Simulation summary

PBE+U predicts that FeCoSb2O8 (Imm2) has a total magnetic moment per atom of 0.08 μB per atom.
PET-OMAD-S (machine-learned potential) gives InBPSb (R3m) a formation energy from the elements of 0.11 eV/atom.
AM05 predicts that GeSiO$_{4}$ (P$\bar{4}$2$_{1}$m) has a hole eff. mass (directional harmonic avg.) of 1.301 m₀.
MACE-MPA-0 (machine-learned potential) gives MgZnSi$_{2}$O$_{6}$ (R3) an elastic stiffness c44 of 55.96 GPa, a Poisson's ratio (Voigt–Reuss–Hill average) of 0.285, a longitudinal wave velocity of the polycrystalline aggregate of 8.254 km/s, a transverse wave speed c$_{T}$ in a polycrystalline solid of 4.524 km/s and a Debye temperature from elastic wave velocities of 717.2 K.
rev-vdW-DF2 predicts that Ag8S (Immm) (remark: doubtful: it includes the strain energy of another functional's geometry) has a formation energy from the elements of 0.17 eV/atom.
GGA-PBE gives FeNiSbI (P3m1) (lattice parameters set to FeNiSbBr values) a N(E) within ~0.2 eV of E$_{F}$ of 0.989 states/eV per atom, a mean carrier speed at the Fermi energy of 2.254 10⁵ m/s, a spin polarisation of the electronic states near the Fermi level of -40.78 % and a maximum local spin moment of 1.208 μ_B.
HSE06@PBE gives a sheet of BAs an ionization potential of 5.14 eV.
MACE-MPA-0 (machine-learned potential) predicts that HfWN (Cmmm) has a volume per atom of 14.0 Å3/atom.
GGA-PBEsol predicts that CaPbF$_{4}$ (R$\bar{3}$m) (+1% equibiaxial strain in (0001)) has a computed E$_{g}$^dir of 4.861 eV.
LDA gives Cs2RbTaS8 (I-42m) a theoretical density of 4.116 g cm⁻³, a mean NN distance of 2.395 angstrom, an a of 8.390 angstrom, a cell length c of 9.041 angstrom and a mean distance between the S site and its first-shell neighbors of 2.075 angstrom.
GGA-PBE gives nickel trialuminide (NiAl$_{3}$) (R$\bar{3}$m) (uniaxial [0001] strain of +1.5%, laterally clamped) a mean NN distance of 2.573 angstrom, a shortest center-to-vertex distance in the Al coordination polyhedron of 2.483 angstrom and a distance from aluminum to the furthest atom in its first coordination sphere of 2.863 angstrom.
GGA-PBEsol predicts that PtCo$_{3}$GeSi$_{3}$ (Pm) (-1.2% equibiaxial strain in (001)) (remark: doubtful: it includes the strain energy of another functional's geometry) has a total energy per atom referenced to zero strain of -1.513 meV/atom.
GGA-PBEsol predicts that TiTa (Cmmm) (+3% equibiaxial strain in (001), other strain components zero) (remark: without LO-TO splitting) has a highest-frequency Γ mode without LO–TO splitting of 173 1/cm.
WC predicts that LuAg$_{2}$ (I4/mmm) has a N(E) within ~0.2 eV of E$_{F}$ of 0.374 states/eV per atom and a mean carrier speed at the Fermi energy of 6.415 10⁵ m/s.
GGA-PBE gives Ga$_{3}$AlN$_{4}$ (Cmmm) a computed E$_{g}$ of 0.73 eV. In experiments on Al0.25Ga0.75N (alloy, amorphous), the optical gap is 4.1 eV (film, from transmission cutoff near 300 nm, UV-visible transmission).
GGA-PBE predicts that Sn$_{5}$C$_{4}$Ge (R3m) has a volume per atom of 19.5 Å3/atom.
GGA-PBE gives FeRhNi$_{2}$ (Pmm2) a total magnetic moment per atom of 1.21 μB per atom.
GGA-PBEsol gives W$_{2}$MoO$_{9}$ (Cmmm) (uniaxial strain ε = -1% along [010]) a volume per atom of 14.9 Å3/atom.
GLLB-SC gives LiBiZr$_{2}$Se$_{6}$ (Pmm2) (at a pressure of 2 GPa) a computed E$_{g}$ of 1.11 eV.
rigid-ion Morse (force field) gives GeSi$_{3}$O$_{8}$ (C2) a volume per atom of 14.5 Å3/atom.
SevenNet-0 (machine-learned potential) gives InAlO$_{3}$ (I4/mcm) a lowest q = 0 optical phonon frequency ν$_{opt}$ (minus sign if imaginary) of -243.3 1/cm.
PET-OMat-S (machine-learned potential) gives NiPtF$_{6}$ (R$\bar{3}$) a volume per atom of 12.8 Å3/atom. Measurements on NiPtF6 (R-3) find a volume of 12.00 Å³/atom (diffraction).
GGA-PBEsol gives Hf$_{2}$ZrTiO$_{8}$ (P$\bar{4}$2m) (-1.5% equibiaxial strain in (001)) a lowest q = 0 optical phonon frequency ν$_{opt}$ (minus sign if imaginary) of 98.20 1/cm.
LDA gives cotunnite strontium difluoride a hole eff. mass (directional harmonic avg.) of 2.086 m₀.
MACE-MPA-0+D3(BJ) (machine-learned potential) gives In3GaTeSe3 (P3m1) (+2% uniaxial strain along [11-20], other dimensions held) a total energy per atom referenced to zero strain of 2.390 meV/atom and a uniaxial stress (+ tensile, − compressive) of 1.249 GPa.
GGA-PBEsol predicts that FeCoPdAu (Pmmm) ([001], [100] shear strain component = +4.5%) has a total magnetic moment per atom of 1.27 μB per atom.
GGA-PBE predicts that MnZnSb$_{2}$O$_{7}$ (C2) has a formation energy from the elements of -1.31 eV/atom.
PET-MAD-S 1.6 (machine-learned potential) predicts that InYAl2N4 (P3m1) has an elastic stiffness c44 of 17.17 GPa, a Poisson's ratio (Voigt–Reuss–Hill average) of 0.375, a longitudinal wave velocity of the polycrystalline aggregate of 6.608 km/s, a transverse wave speed c$_{T}$ in a polycrystalline solid of 2.957 km/s and a Debye temperature from elastic wave velocities of 416.8 K.
GGA-PBE predicts that a two-dimensional structure of vanadium(IV) selenide (VSe$_{2}$) (uniaxial strain of -1.5% parallel to the shortest primitive vector) has a mean NN distance of 2.489 angstrom, a thickness excluding van der Waals radii of 3.174 angstrom, a shortest center-to-vertex distance in the V coordination polyhedron of 2.489 angstrom, a distance from vanadium to the furthest atom in its first coordination sphere of 2.501 angstrom and a transverse in-plane strain ε$_{trans}$ of 0.265 %.
GGA-PBEsol predicts that ScMoGa$_{2}$ (Pmm2) has a volume per atom of 16.7 Å3/atom.
r²SCAN predicts that Li2MgSb (P4/mmm) has a volume per atom of 19.5 Å3/atom.
GGA-PBE predicts that WGeO$_{4}$ (P4/mmm) has a volume per atom of 9.9 Å3/atom.